[SOGGA] Cd1 Pb3 Sn3 Te7 in No. 1: calculated largest energy gap near the Fermi level = 0.224 eV, calculated gap between the highest occupied and lowest unoccupied levels = 0.224 eV
[DFT (PBEsol)] Au1 Ga1 Sc1 in No. 157, lithium replacing gold (next to 6 Ga and 3 Sc), 1 in every 9 substituted: DOS within ~0.4 eV of EF = 0.433 states/eV per atom
[hybrid DFT (HSE06)] Al3 Ga2 Ni1 Sc3 in No. 157, cadmium replacing gallium, 1 in every 6 substituted: DOS within ~0.4 eV of EF = 0.252 states/eV per atom
[DFT (PBEsol)] Co1 Fe1 Ga1 Si1 in No. 216: C44 = 109.3 GPa, isotropic Poisson ratio (VRH) = 0.316, polycrystalline longitudinal sound velocity = 6.612 km/s, transverse acoustic velocity vT in polycrystalline form = 3.428 km/s, Debye temperature ΘD from the average sound velocity = 516.3 K
[DFT (PBEsol)] SrLaCuTe3 in P-1, neutral Cu-on-La antisite, 36-atom cell (remark: doubtful: the moment doesn't fit the electron count, so bands are partly filled on this k-mesh): net spin magnetic moment per cell = 0.844 μB, highest spin magnetic moment among all atomic sites = 0.140 μB
[HISS+SOC] Ba2Nb2O7 in C2/m: calculated direct band gap = 6.605 eV
[DD-PBE0] Ruddlesden–Popper Sr3Ti2O7 in I4/mmm, Ag substituting for Ti, 25% Ag (remark: doubtful: a missing or small moment may come from starting with too little spin, or none): calculated largest energy gap near the Fermi level = 1.160 eV, calculated gap between the highest occupied and lowest unoccupied levels = 0.000 eV, net spin magnetic moment per cell = 0.000 μB, highest spin magnetic moment among all atomic sites = 0.001 μB; vs measured: undoped Sr3Ti2O7 (I4/mmm): optical gap 3.22 eV (taken as an indirect gap, at an unstated temperature, by photocurrent spectroscopy)
[r²SCAN+D3(BJ)] Pt2 Se4 Te2 Zr1 in No. 8, ultrathin sheet, 2 layers thick (remark: doubtful): electron work function = 4.99 eV
[DFT (PBEsol)] (010) Mg1 Se4 Te1 Zn4 surface in No. 8, 8.2 Å thick film: E_vac − E_VBM = 5.68 eV
[rVV10] (101̄0) Au2 U1 surface in No. 191, 16.6 Å thick film (remark: not the ground state): net magnetization = 0.94 μB/atom
[DFT (PBEsol)] Fe5Pt4Ni in Pmmm: polycrystalline longitudinal sound velocity = 5.062 km/s, transverse acoustic velocity vT in polycrystalline form = 2.700 km/s, Debye temperature ΘD from the average sound velocity = 382.5 K
[MS0] LaAuGa2Al4 in P4/mmm: DOS within ~0.4 eV of EF = 0.246 states/eV per atom
[DFT (r2SCAN)] (010) O3 Ru1 V1 surface in No. 2, 8.5 Å thick film (remark: doubtful): electron work function = 4.38 eV
[DFT (r2SCAN)] NiAs-type AlP, silicon replacing phosphorus, dopant: Si, 4.17%: unit cell dimension a = 3.614 Å, c-axis length = 5.688 Å, average of the 6 shortest interatomic distances from the doping site = 2.568 Å, volume change per atom = 0.591 %
[DFT (r2SCAN)] (100) Ga3 Y1 Zn1 surface in No. 107, 12.5 Å thick film: electron work function = 4.12 eV
[hybrid DFT (HSE06)] Cu1 Ga2 Mn1 Rh2 Ti2 in No. 115, neutral manganese-on-rhodium antisite (8-fold site), relative to the pure elements, supercell of 32 atoms (remark: doubtful: it includes the strain energy of another functional's geometry): formation enthalpy = 3.31 eV